{"formula": "pyrochlore KOs2O6", "xc": "rev-vdW-DF2", "lattice constant a [Å]": 10.140, "lab value": "a = 10.099 Å (β-pyrochlore)"}
{"formula": "potassium gadolinium fluoride K3GdF6", "sg": "P21/c", "xc": "rVV10", "lattice constant a [Å]": 6.335, "lattice constant b [Å]": 6.621, "lattice constant c [Å]": 10.852, "cell angle β [degrees]": 124.03, "lab value": "a = 6.376, b = 6.592 Å (single crystal, single-crystal X-ray diffraction, on the paper's own axes)"}
{"formula": "rubidium lead chloride RbPb2Cl5", "sg": "P21/c", "xc": "rVV10", "lattice constant a [Å]": 9.033, "lattice constant b [Å]": 7.999, "lattice constant c [Å]": 12.593, "cell angle β [degrees]": 90.18}
{"formula": "full-Heusler Pd2HfIn", "xc": "r2SCAN meta-GGA", "lattice constant a [Å]": 6.549, "lab value": "a = 6.534 Å (polycrystal, powder X-ray diffraction)"}
{"formula": "Cr23C6", "sg": "Fm-3m", "xc": "r2SCAN meta-GGA", "lattice constant a [Å]": 10.715, "lab value": "a = 10.638 Å (cubic)"}
{"formula": "potassium niobium sulfide K4Nb2S11", "sg": "Pca21", "xc": "DFT (PBEsol)", "lattice constant a [Å]": 13.144, "lattice constant b [Å]": 7.424, "lattice constant c [Å]": 17.784, "lab value": "a = 13.107, b = 7.471, c = 17.966 Å (293 K, diffraction, on the paper's own axes)"}
{"formula": "Ta", "sg": "Im-3m", "xc": "r2SCAN+D4", "lattice constant a [Å]": 3.301, "lab value": "a = 3.31 Å (bcc)"}
{"formula": "Ba1 O8 Se1 V2", "sg": "Pnma", "xc": "PBE+U", "lattice constant a [Å]": 14.293, "lattice constant b [Å]": 5.425, "lattice constant c [Å]": 9.250, "lab value": "a = 13.929, b = 5.379, c = 8.985 Å (296 K, diffraction, on the paper's own axes)"}